Simulation summary

HSE06 hybrid DFT predicts that ZnHfN2 [I41/amd] has a calculated electronic band gap of 1.8 eV. HSE06 hybrid DFT predicts that Sn2Pb2SSe2Te [Pmm2] has a volume per atom of 30 Å^3/atom. r2SCAN meta-GGA predicts that half-Heusler NaMgP [F-43m] has a calculated electronic band gap of 2.1 eV. DFT-LDA predicts that MgCd3Te4 [I-42m] (remark: doubtful: it includes the strain energy of another functional's geometry) has a formation energy from the elements of -0.5 eV atom⁻¹. DFT (PBEsol) predicts that CaYPt2 [P4/mmm] has a lowest q = 0 optical phonon frequency ν_opt (minus sign if imaginary) of 74.09 cm⁻¹. DFT (PBEsol) gives Ca2YS3 [P-3m1] an elastic constant C33 of 122.9 GPa, an elastic constant C44 of 62.67 GPa, a ν_H of 0.228, a longitudinal wave velocity of the polycrystalline aggregate of 6.378 km s⁻¹, a polycrystalline transverse sound velocity of 3.787 km s⁻¹ and a Debye temperature Θ_D from the average sound velocity of 449.4 K. r2SCAN meta-GGA predicts that NaFeTiS4 [Cm] (at 2.5 GPa) (remark: doubtful: the cell isn't fully relaxed) has a net magnetization of 0.1 Bohr magnetons per atom. r2SCAN meta-GGA gives B7N6Sb [R3m] a formation energy from the elements of -0.7 eV atom⁻¹. MACE-MPA-0 (machine-learned potential) predicts that Rb2CdO2 [I4/mmm] has a lowest q = 0 optical phonon frequency ν_opt (minus sign if imaginary) of 62.78 cm⁻¹. SevenNet-l3i5 (machine-learned potential) gives Hf8CN [Fm-3m] (on the lattice of Ti8CN) a lowest q = 0 optical phonon frequency ν_opt (minus sign if imaginary) of 16.36 cm⁻¹. DFT (PBEsol) gives CaSc2ZrO6 [R3] a volume per atom of 12 Å^3/atom. r2SCAN meta-GGA predicts that Sc2SnP [R-3m] has a volume per atom of 22 Å^3/atom. DFT (PBEsol) predicts that C [Fd-3m] has a volume per atom of 6 Å^3/atom. Experiment gives it a volume of 5.67 Å³/atom (323 K, diffraction). r2SCAN meta-GGA gives double perovskite strontium aluminum tantalate [Fm-3m] a volume per atom of 12 Å^3/atom. DFT-LDA gives HfZrNi4B4 [Cmmm] (+1.2% shear strain between [001] and [010]) a DOS near E_F (about ±0.2 eV) of 0.549 states/eV per atom. DFT (PBEsol) predicts that Ag2Al2Se3Te [C2] (-3% biaxial strain in the (001) plane) has a lowest q = 0 optical phonon frequency ν_opt (minus sign if imaginary) of 10.38 cm⁻¹.